Calculated properties

We ran PET-OMat-S (machine-learned potential) on BaHfP2 (P4/nmm) (remark: without LO-TO splitting) and found that its ω$_{max}$(Γ) is 393 1/cm.
We ran r²SCAN on a sheet of Sn3S4Se2 (+1.5% biaxial strain in its plane) and found that its electron affinity (EA) is 5.3 eV.
When CeRuAsO (P4/nmm, No. 129) is calculated with MACE-MPA-0 (machine-learned potential), the bulk elastic modulus is 132 GPa.
We ran r²SCAN on WN (P63mc) and found that its volume is 12 Å³/atom. Experiment gives WN (P-6m2) a volume of 10.23 Å³/atom (diffraction).
When lithium orthovanadate (Li$_3$VO$_4$) (I$\bar{4}$3m, No. 217) is calculated with GGA-PBEsol, the bulk elastic modulus is 97 GPa.
We ran MACE-MPA-0+D3(BJ) (machine-learned potential) on MgHgMn$_2$Te$_4$ (R3m, No. 160) (remark: not the ground state) and found that its volume is 33 Å³/atom.
We ran WC on delafossite copper scandium oxide (R$\bar{3}$m, No. 166) and found that its calculated E$_g$^dir is 2.224 eV. Experiment gives CuScO2 (R-3m) an optical gap of 3.88 eV (3-layer polytype, powder, UV-vis absorption spectra).
We ran OFR2 on Rb$_2$CaSe$_2$O$_8$ (R$\bar{3}$m, No. 166) (remark: doubtful) and found that its hole eff. mass (directional harmonic avg.) is 3.891 m_0.
When NdZnIn$_3$ (I4mm, No. 107) is calculated with GGA-PBEsol, the density is 7.694 g/cm³, the average nearest-neighbor distance ⟨d$_{NN}$⟩ is 2.774 Å, the lattice parameter a is 4.528 Å, the lattice constant c is 11.67 Å and the average distance from the Zn site to its 5 nearest neighbors is 2.664 Å.
We ran r²SCAN on TaNbMo$_2$ (Pmmm, No. 47) (under biaxial strain of -3% in the (010) plane) and found that its electronic density of states near the Fermi level (within about 0.2 eV) is 0.650 states/eV per atom, its mean carrier speed at the Fermi energy is 7.086 10⁵ m/s, its energy difference ΔE with respect to the unstrained lattice is 29.43 meV atom⁻¹ and its average in-plane normal stress (+ tensile, − compressive) is -9.666 GPa.
When CdMg$_3$S$_3$Te (R3m, No. 160) is calculated with N12 (remark: without LO-TO splitting), the ω$_{max}$(Γ) is 322 1/cm.
We ran GGA-PBEsol on Pd2CuGa (P4/mmm) (+0.8% biaxial strain in the (001) plane) (remark: without LO-TO splitting) and found that its ω$_{max}$(Γ) is 228 1/cm.
We ran GGA-PBEsol on Sr$_4$SiGe$_3$ (Cm, No. 8) and found that its volume is 28 Å³/atom.
We ran WC on PtIrNi2Al4 (Pmm2) and found that its calculated E$_g$ is 0.0 eV.
We ran HSE on Co4Al3Ni3 (P3m1) and found that its volume is 13 Å³/atom.
We ran r²SCAN+D3(BJ) on Hf2VS2Se4 (P-3m1) (-0.8% uniaxial strain along [0001]) and found that its volume is 23 Å³/atom.
We ran GGA-PBEsol on murdochite-type Mg$_6$MnO$_8$ (under uniaxial strain of -1% in the [001] direction) and found that its density is 3.750 g/cm³, its average nearest-neighbor distance ⟨d$_{NN}$⟩ is 1.998 Å, its minimum first-shell distance around O is 1.906 Å, its distance from O to its farthest first-shell neighbor is 2.104 Å and its mean transverse normal strain is 0.240 %.
When Sr$_2$HfTiO$_6$ (Fm$\bar{3}$m, No. 225) (at 10 gigapascals) is calculated with GGA-PBEsol, the volume is 12 Å³/atom.
We ran r²SCAN+rVV10 on GaSb$_3$S$_3$Te$_3$ (Pm, No. 6) (under uniaxial strain of -0.5% in the [010] direction) and found that its reflectance at 589 nm is 53.96 %, its n at 589 nm is 4.629, its absorption index k at 589 nm is 2.921, its n at 193 nm is 1.198 and its absorption index k at 193 nm is 1.723.
When PuCo3C (Pm-3m) is calculated with LDA, the volume is 11 Å³/atom.
We ran GGA-PBEsol on NiAs-type BaO (P63/mmc) and found that its volume is 20 Å³/atom.
We ran HSE12s on Pt$_2$Al$_3$ (P$\bar{3}$m1, No. 164) and found that its calculated E$_g$ is 0.0 eV.
When copper gallium telluride (CuGaTe$_2$) (Pm, No. 6) (under biaxial strain of -1.6% in the (001) plane) is calculated with rev-vdW-DF2, the volume is 25 Å³/atom.
We ran HSE on K$_2$AuCuSe$_2$ (C2/m, No. 12) (under biaxial strain of -0.75% in the (010) plane) and found that its distance from K to its farthest first-shell neighbor is 3.644 Å and its ε$_{zz}$ (z normal to the (010) plane) is 0.453 %.